First-principles data

Experiment gives unstrained ZrO2 (P42/nmc) a volume of 11.13 Å³/atom (diffraction). According to GGA-PBEsol, tetragonal ZrO2 (-1% (110) biaxial strain) has a volume of 10.9 Å^3/atom. In experiments on unstrained PbCsBr3 (Pm-3m), the volume is 40.45 Å³/atom (diffraction). According to GGA-PBE, cubic perovskite PbCsBr3 (-0.75% (001) biaxial strain) has a volume of 42.8 Å^3/atom. According to r2SCAN meta-GGA, NiSiAs [F-43m] has a volume of 15.0 Å^3/atom. At the GFN1-xTB (tight binding) level, AlGaIn2N4 [P3m1, no. 156] (ε_[0001] = -1.2%, uniaxial) shows a volume of 14.8 Å^3/atom. According to GGA-PBE, LiAgMn2O4 [P2/m] (spins alternating (001) planes) has a volume of 11.1 Å^3/atom. According to PBE+D3, ordered Cd0.5Zn0.5Te [P3m1, no. 156] has a volume of 31.3 Å^3/atom. According to GGA-PBE, GeSi6C7 [I-4m2, no. 119] has a volume of 10.7 Å^3/atom. At the DFT-LDA level, Bi2Mg2Cd [P-3m1, no. 164] shows a volume of 27.6 Å^3/atom. At the GGA-PBE level, Al2Li3As2 [C2/m, no. 12] shows a volume of 21.6 Å^3/atom. At the GGA-PBE level, ordered Zr0.25Ti0.75Si [Pm, no. 6] (-2.4% (100) biaxial strain) shows a volume of 15.1 Å^3/atom. According to PET-OMat-S (machine-learned potential), Co2RuTa [P4/mmm, no. 123] has a volume of 13.0 Å^3/atom. At the optB88-vdW level, NbSSe [P63mc, no. 186] shows a volume of 21.6 Å^3/atom.